Calculated properties

compound; space group; case; theory; atomic volume [Å³ per atom]; observed
MnAlGe; No. 139; -; DFT (r2SCAN); 15.7; MnAlGe (P4/nmm): volume = 15.15 Å³/atom (diffraction)
MgCuGe; No. 62; -; DFT (r2SCAN); 16.0; -
K₂FeSe₂; No. 72; -; hybrid DFT (HSE06); 30.0; -
RbBePO₄; No. 173; -; r2SCAN+rVV10; 12.9; -
Y₂O₂(CN₂); No. 194; -; DFT (PBE); 14.1; -
KMn₄AsTe₃; No. 63; -; r2SCAN+rVV10; 27.2; -
NaH2PO4·H2O; Pna21; -; DFT (r2SCAN); 9.9; -
KMn₃CuP₃; No. 129; -; DFT (r2SCAN); 18.6; -
Sr₄HfN₄; No. 63; spin polarization neglected; DFT (PBE); 20.0; -
ordered Hg₀.₅Cd₀.₅Se; No. 115; -; HSE06+D3; 27.9; -
NaCoF₄; No. 43; -; r2SCAN+U; 12.2; -
MnFe₃Rh₄; No. 229; -; DFT (r2SCAN); 13.6; -
RbFeAl₂F₉; No. 65; -; DFT (PBE); 13.5; -
NaLi₃Mn₄F₂₀; No. 88; -; r2SCAN+rVV10; 11.7; -
La₂GeI₂; No. 115; -; r2SCAN+rVV10; 34.9; La2GeI2 (P-3m1): volume = 37.29 Å³/atom (diffraction)
Gd₄As₃Te; No. 221; -; DFT (r2SCAN); 26.6; -